Calculated properties

When orthorhombic ZrNiCoSi2 (F222) is calculated with PET-OMat-S (machine-learned potential), the V/N is 14 A^3/atom. We ran MS0 on tetragonal tristrontium aluminate (Sr3Al2O6) (I4/mmm) and found that its average electron effective mass is 0.60 m_e. We ran PET-OMAD-S (machine-learned potential) on orthorhombic NbHf3CN3 (Amm2) (under biaxial strain of -1.5% in the (001) plane) and found that its energy difference ΔE with respect to the unstrained lattice is 10.67 meV/atom and its average in-plane stress (tensile positive) is -10.36 GPa. When Sc4ZrFe5 (P4/mmm) (at 2 GPa) is calculated with PBEsol, the N(E) within ~0.2 eV of E_F is 1.244 states/eV per atom, the spin polarization near the Fermi level is -57.20 % and the maximum site-projected spin moment is 0.963 Bohr magnetons. When hexagonal silicon pyrophosphate (SiP2O7) (P63/m) (under biaxial strain of +2% in the (0001) plane) is calculated with revTPSS, the energy difference ΔE with respect to the unstrained lattice is 3.195 meV/atom and the average in-plane stress (tensile positive) is 2.716 GPa. We ran r²SCAN on ZrGe3O8 (C2/m) and found that its V/N is 10 A^3/atom. When monoclinic SnCs2IClBr2 (Pm) is calculated with r²SCAN, the average electron effective mass is 1.19 m_e. We ran HSE06 on ReSn2S2Se4 (P3m1) and found that its N(E) within ~0.2 eV of E_F is 0.173 states/eV per atom. When tetragonal lead iron tantalate (Pb2FeTaO6) (P4/mmm) is calculated with MS2 (remark: not the ground state; doubtful), the V/N is 12 A^3/atom. When tetragonal Ga2Pd4CdMg (P4/mmm) is calculated with r²SCAN, the V/N is 15 A^3/atom. We ran vdW-DF on tetragonal carbon disulfide (CS2) (P42/mnm) (under biaxial strain of +1.5% in the (001) plane) (remark: without LO-TO splitting) and found that its highest Γ-point phonon frequency is 1484 cm-1. Experiment gives unstrained CS2 (Cmce) a highest zone-centre phonon of 1530 cm⁻¹ (ATR infrared). We ran rev-vdW-DF2 on monoclinic Ru2O2BrCl3 (C2) and found that its V/N is 19 A^3/atom. We ran SevenNet-l3i5 (machine-learned potential) on orthorhombic Nb3Ti3Ge4 (Amm2) and found that its lowest zone-center optical phonon frequency (negative if imaginary) is 103.3 cm-1. We ran LDA on orthorhombic Sn4S3Se (Amm2) (under 1.5 GPa) (remark: doubtful: the gap is so narrow that the bands may be crossed or inverted) and found that its computed lowest direct bandgap is 0.480 eV. In experiments on SnS0.75Se0.25 (alloy, orthorhombic, Pnma), the smallest direct gap is 1.2 eV (film, UV-Vis transmission). We ran rVV10 on orthorhombic carbon dioxide (CO2) (Pnma) (under 2 GPa) (remark: without LO-TO splitting) and found that its highest Γ-point phonon frequency is 2330 cm-1. In experiments on CO2 (alpha-CO2 (cubic), Pa-3), the highest zone-centre phonon is 2344 cm⁻¹ (film, 65 K, infrared transmission spectroscopy). We ran M08-SO on monoclinic GaRb6BAs4 (C2) and found that its computed energy gap is 2.7 eV. We ran PBEsol on CuPtNi2Al2 (Amm2) (+0.8% uniaxial strain along [001]) and found that its V/N is 12 A^3/atom. When hexagonal tungsten disulfide (WS2) (P-6m2) (under biaxial strain of +0.75% in the (0001) plane) is calculated with r2SCAN+D3(BJ), the hole eff. mass (directional harmonic avg.) is 0.674 m_e, the energy difference ΔE with respect to the unstrained lattice is 1.877 meV/atom and the average in-plane stress (tensile positive) is 2.228 GPa. In the lab, WS2 (single layer, P63/mmc) shows a hole mass of 0.4 m_e (monolayer, film, 110 K, ARPES). When orthorhombic C26H18N4Ni (Cmc21) (under 3 GPa) is calculated with rVV10, the V/N is 8 A^3/atom. In experiments on C26H18N4Ni (Cmc21) at ambient pressure, the volume is 9.38 Å³/atom (150 K, diffraction). When orthorhombic Ni4Au5Pd (Cmmm) is calculated with r2SCAN+rVV10, the E_form is 0.1 eV/atom. We ran MS2 on orthorhombic PdCs2F3Br (Amm2) (remark: doubtful: it includes the strain energy of another functional's geometry) and found that its E_form is -1.9 eV/atom. We ran r²SCAN on orthorhombic CoTiSi (Pnma) (under biaxial strain of -0.8% in the (001) plane) and found that its N(E) within ~0.4 eV of E_F is 0.711 states/eV per atom, its energy difference ΔE with respect to the unstrained lattice is 1.871 meV/atom and its average in-plane stress (tensile positive) is -2.606 GPa. When V3AlN2 (P63/mmc) is calculated with PBEsol, the N(E) within ~0.4 eV of E_F is 0.823 states/eV per atom, the shear modulus (VRH average) is 136.0 GPa, the Hill Young's modulus E_H is 339.2 GPa, the elastic stiffness c11 is 399.2 GPa, the elastic stiffness c12 is 139.3 GPa and the elastic stiffness c13 is 132.7 GPa. When monoclinic PbTl2Br4 (C2/m) (ε_[100] = -3.6%, uniaxial) is calculated with GLLB-SC, the hole eff. mass (directional harmonic avg.) is 0.556 m_e. When NaBeAs (P63/mmc) (-1% biaxial strain in the (10-10) plane) is calculated with PET-OMAD-S (machine-learned potential), the energy difference ΔE with respect to the unstrained lattice is 1.259 meV/atom and the average in-plane stress (tensile positive) is -1.106 GPa. When tetragonal Al3CuRu2 (P4/mmm) is calculated with r²SCAN, the density is 7.269 g/cm³, the mean nearest-neighbour distance is 2.546 Å, the unit-cell edge length a is 3.037 Å, the cell length c is 8.586 Å and the average nearest-neighbor distance at the 8-coordinate Ru site is 2.565 Å. When monoclinic Zn4Ca2SrBaSi4 (C2/m) is calculated with PET-MAD-S 1.6 (machine-learned potential), the V/N is 23 A^3/atom. When orthorhombic distrontium germanide (constrained to the Sr2Si lattice) is calculated with PBEsol (remark: doubtful: the gap is so narrow that the bands may be inverted), the average electron effective mass is 0.15 m_e. We ran PBEsol on cubic CuCoIrW (F-43m) (remark: without LO-TO splitting) and found that its highest Γ-point phonon frequency is 222 cm-1. We ran PET-MAD-S 1.6 (machine-learned potential) on orthorhombic AlGa6Sb3As4 (Imm2) and found that its shear modulus (VRH average) is 36.39 GPa, its Hill Young's modulus E_H is 90.47 GPa, its VRH Poisson's ratio is 0.243, its theoretical Vickers hardness (H_v, empirical model) is 5.495 GPa, its longitudinal sound velocity v_l (polycrystalline) is 4.541 km/s and its transverse wave speed c_T in a polycrystalline solid is 2.646 km/s. When orthorhombic Ni5Mn3 (Cmmm) (ε_[010] = +1%, uniaxial) is calculated with SOGGA, the N(E) within ~0.2 eV of E_F is 0.835 states/eV per atom, the spin polarization near the Fermi level is 18.00 % and the maximum site-projected spin moment is 3.299 Bohr magnetons. When tetragonal lithium cyanamide (Li2CN2) (I4/mmm) (under biaxial strain of +1% in the (001) plane) is calculated with optB88-vdW, the hole eff. mass (directional harmonic avg.) is 1.151 m_e, the energy difference ΔE with respect to the unstrained lattice is 0.484 meV/atom and the average in-plane stress (tensile positive) is 0.647 GPa.